CsNa3SiO4 (P-1) / r²SCAN / density 3.63 g/cm³ / decomposition energy ΔEd (compound minus competing phases) 28 meV/atom / E_coh 4.43 eV per atom
Ba3FeIrO7 (I4mm) / r2SCAN+U / E_f -2.23 eV per atom
aluminum oxyfluoride (R3m) / r²SCAN / V/N 10.2 Å3/atom
VSiF6 (Fm-3m) / r²SCAN / V/N 13.3 Å3/atom
LiTaOF4 (C2/c) / r2SCAN+rVV10 / magnetic moment 0.00 μ_B/atom
Ca2MgP2 (Ibam) / LAK / V/N 23.6 Å3/atom
Ba2Ru3Zn14 (R-3m) / r²SCAN / E_f -0.17 eV per atom
Na3LuSb2 (I-42d) / r²SCAN / density 4.29 g/cm³ / decomposition energy ΔEd (compound minus competing phases) 40 meV/atom / E_coh 2.86 eV per atom
CeMg6Zn3 (P6/mmm) / r²SCAN / V/N 21.3 Å3/atom
La2ScGe2 (P4/mbm) / r²SCAN / E_f -0.88 eV per atom
LaGaOSe2 (Pca21) / a Pourbaix diagram (r2SCAN, with tabulated energies of ions and oxides) / maximum fraction of atoms other than O and H dissolved or released as gas at pH 1 between −0.7 and 0.7 V 100 % / volume ratio of oxygen-containing solid products to the parent phase at its least stable potential between −0.7 and 0.7 V at pH 1 0.0 / max. ΔG_pbx (pH 1, −0.7 to 0.7 V) 0.94 eV per atom
B3 calcium sulfide / r2SCAN+rVV10 / E_f -2.13 eV per atom [experimental value: CaS (cubic, Fm-3m): formation enthalpy = -482 kJ/mol]